When 4H-zinc sulphide (uniaxial [11-20] strain of +2%, laterally clamped) is calculated with r2SCAN (remark: without LO-TO splitting), the maximum zone-center phonon frequency (no LO-TO splitting) is 334 cm⁻¹. In the lab, unstrained ZnS (F-43m) shows a highest zone-centre phonon of 277 cm⁻¹ (Raman scattering at room temperature). When orthorhombic AlB2P2As (Imm2, no. 44) is calculated with PBEsol (remark: without LO-TO splitting), the maximum zone-center phonon frequency (no LO-TO splitting) is 692 cm⁻¹. When Sr2Au3Ge (R-3m) is calculated with PBEsol (remark: without LO-TO splitting), the maximum zone-center phonon frequency (no LO-TO splitting) is 159 cm⁻¹. We ran CHGNet 0.3.0 (machine-learned potential) on tetragonal Sn2HfO4 (P4_2/mbc, no. 135) (remark: without LO-TO splitting) and found that its maximum zone-center phonon frequency (no LO-TO splitting) is 546 cm⁻¹. When hexagonal Ta4Co3 (P6/mmm, no. 191) is calculated with EAM (force field) (remark: without LO-TO splitting), the maximum zone-center phonon frequency (no LO-TO splitting) is 345 cm⁻¹. When tetragonal Ga4AlSb4As (I-4m2, no. 119) is calculated with r2SCAN (remark: without LO-TO splitting), the maximum zone-center phonon frequency (no LO-TO splitting) is 342 cm⁻¹. We ran PBEsol on tetragonal Cd2GeTe4 (I-4, no. 82) (at the lattice parameters of Hg2GeTe4) (remark: without LO-TO splitting) and found that its maximum zone-center phonon frequency (no LO-TO splitting) is 231 cm⁻¹. We ran HSE06+D3 on epsilon-indium monoselenide (uniaxial [11-20] strain of +1.5%, laterally clamped) (remark: without LO-TO splitting) and found that its maximum zone-center phonon frequency (no LO-TO splitting) is 226 cm⁻¹. Experimentally, unstrained InSe (P-6m2) has a highest zone-centre phonon of 226 cm⁻¹ (Raman scattering). We ran PET-OMAD-S (machine-learned potential) on cubic LiScPtSn (F-43m, no. 216) (remark: without LO-TO splitting) and found that its maximum zone-center phonon frequency (no LO-TO splitting) is 353 cm⁻¹. We ran PBEsol on rhombohedral GaAl4PSb4 (R3m, no. 160) (remark: without LO-TO splitting) and found that its maximum zone-center phonon frequency (no LO-TO splitting) is 414 cm⁻¹. We ran r2SCAN on monoclinic Ag2HgSnSSe3 (Cm, no. 8) (remark: without LO-TO splitting) and found that its maximum zone-center phonon frequency (no LO-TO splitting) is 314 cm⁻¹. When SrVAsO6 (P312) is calculated with PBEsol (remark: without LO-TO splitting), the maximum zone-center phonon frequency (no LO-TO splitting) is 716 cm⁻¹. When trigonal KNaCu2Se2 (P-3m1, no. 164) (biaxial ε_∥ = -1%, (0001) plane) is calculated with HSE06 (remark: without LO-TO splitting), the maximum zone-center phonon frequency (no LO-TO splitting) is 206 cm⁻¹. When trigonal Ga3AlN3As (P3m1, no. 156) (shear strain of +3.6% between the [1-100] and [11-20] directions) is calculated with r2SCAN (remark: without LO-TO splitting), the maximum zone-center phonon frequency (no LO-TO splitting) is 647 cm⁻¹. When Sr3CdIn2 (P4/mmm) is calculated with PET-OMat-S (machine-learned potential) (remark: without LO-TO splitting), the maximum zone-center phonon frequency (no LO-TO splitting) is 105 cm⁻¹. When orthorhombic Al4N2AsSb (Pmm2, no. 25) is calculated with PET-OMAD-S (machine-learned potential) (remark: doubtful: it relaxed to a cell whose proportions differ from the given one's by over 8%; without LO-TO splitting), the maximum zone-center phonon frequency (no LO-TO splitting) is 671 cm⁻¹. When Mg5ZnS2Te4 (P3m1) is calculated with PET-OMAD-S (machine-learned potential) (remark: without LO-TO splitting), the maximum zone-center phonon frequency (no LO-TO splitting) is 360 cm⁻¹. When monoclinic Y2O2S (yttrium oxysulphide) (C2/c, no. 15) (at the lattice parameters of Bi2O2S) is calculated with r2SCAN (remark: without LO-TO splitting), the maximum zone-center phonon frequency (no LO-TO splitting) is 494 cm⁻¹. We ran PBEsol on tetragonal Ba3ZnN2O (P4/mmm, no. 123) (remark: without LO-TO splitting) and found that its maximum zone-center phonon frequency (no LO-TO splitting) is 641 cm⁻¹. When cubic HfTaF6 (Fm-3m, no. 225) (at the lattice parameters of HfVF6) is calculated with SevenNet-l3i5 (machine-learned potential) (remark: without LO-TO splitting), the maximum zone-center phonon frequency (no LO-TO splitting) is 567 cm⁻¹. We ran HSE06+D3(BJ) on monoclinic ordered Zr0.5Ti0.5S3 (Pm, no. 6) (shear strain of +3.6% between the [010] and [001] directions) (remark: without LO-TO splitting) and found that its maximum zone-center phonon frequency (no LO-TO splitting) is 592 cm⁻¹. When orthorhombic MoCo2 (Cmcm, no. 63) is calculated with PBEsol (remark: without LO-TO splitting), the maximum zone-center phonon frequency (no LO-TO splitting) is 294 cm⁻¹. When orthorhombic Sc2NiAs (Amm2, no. 38) (biaxial ε_∥ = -3%, (001) plane) is calculated with HSE06 (remark: without LO-TO splitting), the maximum zone-center phonon frequency (no LO-TO splitting) is 291 cm⁻¹. We ran PBEsol on cubic LiZrPtGa (F-43m, no. 216) (biaxial ε_∥ = +3%, (001) plane) (remark: without LO-TO splitting) and found that its maximum zone-center phonon frequency (no LO-TO splitting) is 381 cm⁻¹. We ran r2SCAN on cubic GaSe (gallium selenide) (Fm-3m, no. 225) (remark: without LO-TO splitting) and found that its maximum zone-center phonon frequency (no LO-TO splitting) is 80 cm⁻¹. In experiments on GaSe (ε, P-6m2), the highest zone-centre phonon is 308.6 cm⁻¹ (298 K, A1' mode, Raman). We ran PBEsol on orthorhombic AlNiCu (Imma, no. 74) (remark: without LO-TO splitting) and found that its maximum zone-center phonon frequency (no LO-TO splitting) is 422 cm⁻¹. We ran PBEsol on tetragonal Ta4Mo (I4/m, no. 87) (remark: without LO-TO splitting) and found that its maximum zone-center phonon frequency (no LO-TO splitting) is 205 cm⁻¹. We ran PET-OMAD-S (machine-learned potential) on monoclinic Pb3CdSe4 (C2/m, no. 12) (remark: without LO-TO splitting) and found that its maximum zone-center phonon frequency (no LO-TO splitting) is 149 cm⁻¹. When cubic CsHgCl3 (Pm-3m) is calculated with PBEsol (remark: without LO-TO splitting), the maximum zone-center phonon frequency (no LO-TO splitting) is 222 cm⁻¹. We ran PET-OMat-S (machine-learned potential) on SrAgBi (P-6m2) (remark: without LO-TO splitting) and found that its maximum zone-center phonon frequency (no LO-TO splitting) is 132 cm⁻¹. We ran r2SCAN on monoclinic Te3SeO8 (C2, no. 5) (at p = 4 GPa) (remark: without LO-TO splitting) and found that its maximum zone-center phonon frequency (no LO-TO splitting) is 814 cm⁻¹. We ran PBEsol on cubic MnIr7 (Fm-3m, no. 225) (remark: not the ground state; without LO-TO splitting) and found that its maximum zone-center phonon frequency (no LO-TO splitting) is 220 cm⁻¹.